{"compound": "tetragonal NOBrF4", "space_group": "No. 108", "system": "3 GPa", "method": "vdW-DF-cx", "volume [Å^3/atom]": 14}
{"compound": "tetragonal PtTiZr", "space_group": "No. 107", "method": "PET-OMat-S (machine-learned potential)", "volume [Å^3/atom]": 18}
{"compound": "trigonal TiLiCsF6", "space_group": "No. 149", "method": "DFT (LDA)", "volume [Å^3/atom]": 16, "measured": "TiLiCsF6 (Pbcn): volume = 15.73 Å³/atom (295 K, diffraction)"}
{"compound": "Cd3ZnO4", "space_group": "P-43m", "system": "+1% biaxial strain in the (110) plane", "method": "vdW-DF3-opt1", "volume [Å^3/atom]": 15}
{"compound": "La2AuCu", "space_group": "P4/mmm", "method": "DFT-HSE06", "volume [Å^3/atom]": 26}
{"compound": "tetragonal Al2Cu2PtIrTa2", "space_group": "No. 115", "method": "DFT-PBEsol", "volume [Å^3/atom]": 15}
{"compound": "CdCN2", "space_group": "R-3m", "method": "r2SCAN+rVV10", "volume [Å^3/atom]": 13, "measured": "volume = 13.10 Å³/atom (diffraction)"}
{"compound": "Hf2S", "space_group": "P63/mmc", "method": "LAK", "volume [Å^3/atom]": 20}
{"compound": "trigonal ZrTiSSe3", "space_group": "No. 156", "method": "r2SCAN+rVV10", "volume [Å^3/atom]": 23}
{"compound": "monoclinic Zr2Cu4Se3S3", "space_group": "No. 8", "system": "ε_biax = -3% in the (001) plane", "method": "PET-MAD-S 1.6 (machine-learned potential)", "volume [Å^3/atom]": 20}
{"compound": "Nb5VIn2", "space_group": "I4/mmm", "method": "DFT-HSE06", "volume [Å^3/atom]": 18}
{"compound": "rhombohedral VS2", "space_group": "No. 166", "method": "DFT (LDA)", "volume [Å^3/atom]": 16}
{"compound": "Al4CO4", "space_group": "Cmc21", "system": "+0.75% uniaxial strain along [001]", "method": "DFT-HSE06", "volume [Å^3/atom]": 12, "measured": "unstrained Al4CO4 (Cmc21): volume = 12.46 Å³/atom (diffraction)"}
{"compound": "Cs2SrCaAs2", "space_group": "P-4m2", "method": "rev-vdW-DF2", "volume [Å^3/atom]": 40}
{"compound": "tetragonal CuPt2Zr", "space_group": "No. 139", "method": "r2SCAN+SOC", "volume [Å^3/atom]": 16}
{"compound": "trigonal Cd6S4SeTe", "space_group": "No. 156", "method": "r2SCAN+D4", "volume [Å^3/atom]": 27}
{"compound": "tetragonal Co5Rh4Ru", "space_group": "No. 123", "method": "HSEsol", "volume [Å^3/atom]": 13}
{"compound": "TiTa3Nb2C6", "space_group": "P3m1", "method": "AM05", "volume [Å^3/atom]": 11}
{"compound": "Cs6OTe2", "space_group": "P-3m1", "method": "DFT-r2SCAN", "volume [Å^3/atom]": 43}
{"compound": "orthorhombic Ga4In2PAs5", "space_group": "No. 25", "system": "-2.4% axial strain in the [001] direction", "method": "DFT-r2SCAN", "volume [Å^3/atom]": 24}
{"compound": "trigonal SnW3S7Se", "space_group": "No. 156", "method": "vdW-DF-cx", "volume [Å^3/atom]": 19}
{"compound": "orthorhombic CdZn3Cu2Ru2", "space_group": "No. 69", "system": "ε_biax = +1% in the (001) plane", "method": "DFT-PBEsol", "volume [Å^3/atom]": 14}
{"compound": "orthorhombic ZnAu2Sr2Si5", "space_group": "No. 38", "system": "+1% axial strain in the [100] direction", "method": "DFT-HSE06", "volume [Å^3/atom]": 20}
{"compound": "antiperovskite InCo3N", "method": "r2SCAN+rVV10", "volume [Å^3/atom]": 11}
{"compound": "orthorhombic SnGe", "space_group": "No. 51", "method": "GFN1-xTB (tight binding)", "volume [Å^3/atom]": 28}
{"compound": "orthorhombic PdPtHf2", "space_group": "No. 38", "method": "vdW-DF2", "volume [Å^3/atom]": 20}
{"compound": "orthorhombic Cd2MgSe3", "space_group": "No. 36", "method": "PET-OMat-S (machine-learned potential)", "volume [Å^3/atom]": 29}
{"compound": "wurtzite ZnSe", "space_group": "P63mc", "system": "at 4 GPa", "method": "PET-OMAD-S (machine-learned potential)", "volume [Å^3/atom]": 21, "measured": "ZnSe (P63mc) at ambient pressure: volume = 22.39 Å³/atom (diffraction)"}
{"compound": "tetragonal Ni4Mn", "space_group": "No. 87", "method": "MACE-MPA-0 (machine-learned potential)", "volume [Å^3/atom]": 11}
{"compound": "trigonal B4NP2Sb", "space_group": "No. 156", "method": "r2SCAN+SOC", "volume [Å^3/atom]": 12}
{"compound": "tetragonal In2Mg6La", "space_group": "No. 123", "method": "PET-OMat-S (machine-learned potential)", "volume [Å^3/atom]": 25}
{"compound": "Sr2AuCoSi2", "space_group": "P-4m2", "method": "DFT-r2SCAN", "remark": "not the ground state", "volume [Å^3/atom]": 24}